Computed values

formula	symmetry	case	observed	theory	remark	result
Hf2ZrIrAu2Al3	Amm2, no. 38	Na substituting for Zr, 1 out of 4	-	DFT-PBEsol	-	energy of substitution 2.25 eV
β-molybdenum diboride	-	Pt substituting for Mo, 1 out of 8	-	DFT-PBEsol	-	near-Fermi-level density of states (DOS, window half-width ≈ 0.4 eV) 0.365 states/eV per atom
Ga2AlN3	Pm, no. 6	In substituting for Al (site 2 of 2), 1 out of 8	Ga2AlN3 (alloy, P63mc): band gap = 4.09 eV (film, photoluminescence peak)	HSE12	-	calculated largest eigenvalue gap in the neighborhood of the Fermi level 3.868 eV; calculated energy of the lowest unoccupied state relative to the highest occupied state 3.868 eV
ordered In0.6Ga0.4P0.8Sb0.2	P1, no. 1	neutral interstitial Ga, supercell size: 40 atoms, reference: pure elements	-	PET-MAD-S 1.6 (machine-learned potential)	-	ΔEf 2.24 eV
ordered Zr0.5Ti0.5NbN2	P3m1, no. 156	-	-	DFT-PBEsol	-	elastic stiffness constant C33 603.4 GPa; elastic stiffness constant C44 123.0 GPa; VRH Poisson's ratio 0.276; polycrystalline longitudinal sound velocity 8.303 km s⁻¹; polycrystalline shear wave velocity 4.621 km s⁻¹; Debye temperature from elastic constants 700.1 K
ordered CaCd0.75Hg0.25Ge	I-42m, no. 121	-	-	SG4	-	mean atomic volume 23.2 Å³/atom
cotunnite HfO2	Pnma	Ru substituting for Hf, 1 in 8	-	DFT (LDA)	-	net spin magnetic moment per cell 2 μB; maximum local spin moment 1.428 μB
Ca2MnBiO6	C2/m, no. 12	-	-	DFT-r2SCAN	not the ground state	E_form -2.23 eV per atom
IrRh	Pmmn, no. 59	(110) facet, 6.6-Å-thick slab	-	DFT-PBEsol	-	near-Fermi-level density of states (DOS, window half-width ≈ 0.2 eV) 1.397 states/eV per atom
sodium iodate (NaIO3)	Pnma, no. 62	(100) facet, 9.6-Å-thick slab	-	DFT-PBEsol	-	ionization potential 7.06 eV
CaB2S4	Cc, no. 9	neutral S-site vacancy (site 2 of 4), 42 atoms per supercell	-	r2SCAN+D4	-	calculated largest eigenvalue gap in the neighborhood of the Fermi level 2.713 eV; calculated energy of the lowest unoccupied state relative to the highest occupied state 2.713 eV
Zr2Co3Al	P63/mmc	-	-	r2SCAN+SOC	doubtful: the average over energy may be far from the value at the Fermi level itself, and can even change the other way	near-Fermi-level density of states (DOS, window half-width ≈ 0.4 eV) 0.871 states/eV per atom
InAl5P6	C222	neutral Al vacancy (site 2 of 3), 24-atom cell, from the pure elements	-	DFT-HSE06	doubtful: it includes the strain energy of another functional's geometry	ΔEf 4.57 eV
La3MoO6	R-3, no. 148	neutral interstitial H, 40 atoms per supercell	-	DFT-r2SCAN	not the ground state; doubtful: two programs disagree under PBEsol	net spin magnetic moment per cell 11 μB
scheelite gadolinium orthoniobate	-	(001) facet, 5.5-Å-thick slab	-	DFT-r2SCAN	-	maximum local spin moment 6.752 μB
Na2LaSbTe4	P2/m, no. 10	-	-	DFT-r2SCAN	doubtful	electron band mass 0.25 m0
HfTa3C2As2	P3m1, no. 156	neutral C-site vacancy (next to 3 Hf and 3 Ta), supercell size: 32 atoms, reference: pure elements	-	r2SCAN+SOC	-	ΔEf 2.85 eV
Na2ScTlCl6	R3	neutral Cl interstitial, 40-atom cell, from the pure elements	-	DFT-r2SCAN	-	ΔEf 0.55 eV
RhIr2Te6	C2/m, no. 12	Bi substituting for Ir, 1 out of 12	-	DFT-r2SCAN	-	a-axis lattice constant 20.16 angstrom; unit cell dimension b 4.049 angstrom; c-axis lattice parameter 5.474 angstrom; average distance from the dopant site to its 6 nearest neighbors 2.999 angstrom; relative change in volume per atom 2.366 %
FrRb2TaTe4	I-42m, no. 121	-	-	HISS	-	electron band mass 0.78 m0
K3YCl6	R-3, no. 148	O substituting for Cl, 1 out of 24	-	DD-PBE0	-	calculated largest eigenvalue gap in the neighborhood of the Fermi level 6.591 eV; calculated energy of the lowest unoccupied state relative to the highest occupied state 6.591 eV; net spin magnetic moment per cell 1 μB; maximum local spin moment 0.749 μB
vanadium(IV) selenide (VSe2)	C2/m, no. 12	-	-	MACE-MPA-0 (machine-learned potential)	doubtful: it includes the strain energy of another functional's geometry	E_form -0.68 eV per atom
MgMoN2	P63/mmc, no. 194	Ti substituting for Mo, 1 out of 8	-	DFT-r2SCAN	-	a-axis lattice constant 2.922 angstrom; c-axis lattice parameter 10.47 angstrom; average distance from the dopant site to its 6 nearest neighbors 2.113 angstrom; relative change in volume per atom 0.277 %
Ti3Bi	Pm-3n, no. 223	neutral Ti-site vacancy, supercell size: 32 atoms, chemical potential limit: Ti-rich	-	DFT-r2SCAN	-	ΔEf 1.01 eV
NiPt	C2/m, no. 12	-	NiPt (disordered, Fm-3m): saturation moment per atom = 0.25 μB (disordered, vibrating sample magnetometer)	WC	-	total magnetic moment per atom 0.55 μB/atom
NbMnCoGa	-	(110) film, approx. thickness 10 Å, Ni instead of the outermost Co	-	DFT-PBEsol	-	total magnetic moment per atom 0.29 μB/atom
Hf3Pd2CuZn3	P-62m, no. 189	-	-	TM	doubtful: it includes the strain energy of another functional's geometry	E_form -0.42 eV per atom
BaAuGe	P-6m2, no. 187	(11-20) facet, 6.7-Å-thick slab	-	DFT-r2SCAN	-	WF 3.07 eV
La3Au2Ag3	P-62m	neutral H interstitial, 24-atom cell	-	HSEsol	-	near-Fermi-level density of states (DOS, window half-width ≈ 0.4 eV) 0.570 states/eV per atom
FeSi2	P4/mmm	(110) surface, 9.5 Å film	-	DFT (LDA)	doubtful: it includes the strain energy of another functional's geometry	E_surf 2.10 J/m^2
YScHf2P4	P2/m, no. 10	As substituting for P (next to 3 Hf, 1 Sc and 2 Y), 1 out of 16	-	r2SCAN+SOC	-	near-Fermi-level density of states (DOS, window half-width ≈ 0.4 eV) 0.325 states/eV per atom
sulphotsumoite (Bi3Te2S)	-	Se substituting for Te (6-fold site), with 25% selenium	-	r2SCAN+D3(BJ)	-	a-axis lattice constant 4.282 angstrom; average distance from the dopant site to its 6 nearest neighbors 3.091 angstrom; relative change in volume per atom -2.342 %